Within PET-MAD-S 1.6 (machine-learned potential), V3Cu (Cmmm) is found to have a volume of 12.8 Å³ per atom. HfZr3Ni4Ga2Sb2 (#5) was studied in r2SCAN, where its volume equals 17.9 Å³ per atom. Within mBEEF, tantalum niobium cobalt silicide (TaNbCoSi2) (#44) is found to have a volume of 13.6 Å³ per atom. Within HSE06, scandium copper oxide (Sc3CuO6) (#2) is found to have a volume of 10.8 Å³ per atom. Within PET-MAD-S 1.6 (machine-learned potential), Cd5S2Se3 (Cm) is found to have a volume of 27.4 Å³ per atom. Zn6S2SeTe3 (#8) was studied in OFR2, where its volume equals 23.8 Å³ per atom. Within PBEsol, tin germanide (Sn3Ge2) (#44) is found to have a volume of 29.6 Å³ per atom. Ba4TeSe3S4 (Cm) was studied in r2SCAN+D3(BJ), where its volume equals 31.1 Å³ per atom. In experiments on AgInS2 (Pna21), the volume is 24.22 Å³/atom (diffraction). Within HSE06, orthorhombic AgInS2 is found to have a volume of 24.8 Å³ per atom. Within r2SCAN, MoNi2Si3 (R3m) is found to have a volume of 13.6 Å³ per atom. Within r2SCAN, SrCd2SbBi (#8) is found to have a volume of 31.7 Å³ per atom. intermetallic MgZr2In (#139) was studied in r2SCAN, where its volume equals 21.8 Å³ per atom.